{"compound": "In₃P₂As", "space_group": "I-4m2", "system": "(100)-plane biaxial strain: -0.8%", "method": "GFN1-xTB (tight binding)", "average volume per atom [Å³ per atom]": 26.8}
{"compound": "Ba2InSbSe5", "space_group": "Cmc21", "expt.": "volume 29.56 Å³/atom (153 K, diffraction)", "method": "CHGNet 0.3.0 (machine-learned potential)", "average volume per atom [Å³ per atom]": 31.5}
{"compound": "FePtNi₆", "space_group": "P4/mmm", "system": "+0.75% axial strain in the [001] direction", "method": "SevenNet-0 (machine-learned potential)", "average volume per atom [Å³ per atom]": 11.6}
{"compound": "TiCoIrAl", "space_group": "P4mm", "method": "PBE", "average volume per atom [Å³ per atom]": 13.5}
{"compound": "ScRu₂", "space_group": "P6₃/mmc", "system": "(10-10)-plane biaxial strain: +1.5%", "method": "PBEsol", "average volume per atom [Å³ per atom]": 16.0}
{"compound": "Ag₂CdSn", "space_group": "P3m1", "method": "PBE", "average volume per atom [Å³ per atom]": 21.6}
{"compound": "CdZnO2", "space_group": "Cm", "method": "SevenNet-0 (machine-learned potential)", "average volume per atom [Å³ per atom]": 14.6}
{"compound": "Mo₂CoNi", "space_group": "P4/mmm", "method": "PBEsol", "remark": "doubtful", "average volume per atom [Å³ per atom]": 12.8}